Computed values

We ran GGA-PBE on GaY₃N₄ [P4̄3m] and found that its compression modulus is 116 GPa.

When Ag is calculated with SevenNet-l3i5 (machine-learned potential), the VRH shear modulus G is 21.60 GPa, the Young's modulus (Voigt–Reuss–Hill average) is 60.15 GPa, the elastic stiffness constant C11 is 111.1 GPa, the elastic stiffness constant C12 is 84.28 GPa and the elastic stiffness constant C44 is 29.73 GPa. In the lab, it shows a shear modulus of 29 GPa (polycrystal, cast block, average over directions, torsion), a Young's modulus of 79 GPa (fcc), a C11 of 120 GPa (fcc, single crystal, 298 K), a C12 of 97.3 GPa (0 K, adiabatic) and a C44 of 46.1 GPa.

We ran rSCAN on ZrAu2 [I4/mmm] and found that its DOS within ~0.2 eV of EF is 0.530 states/eV per atom and its mean carrier speed at the Fermi energy is 2.515 10⁵ m/s.

We ran MACE-MPA-0 (machine-learned potential) on a sheet of MoSe2 (+1% biaxial strain in its plane) and found that its strain energy Es is 2.208 meV/atom and its average in-plane stress (tensile positive) is 1.084 N/m.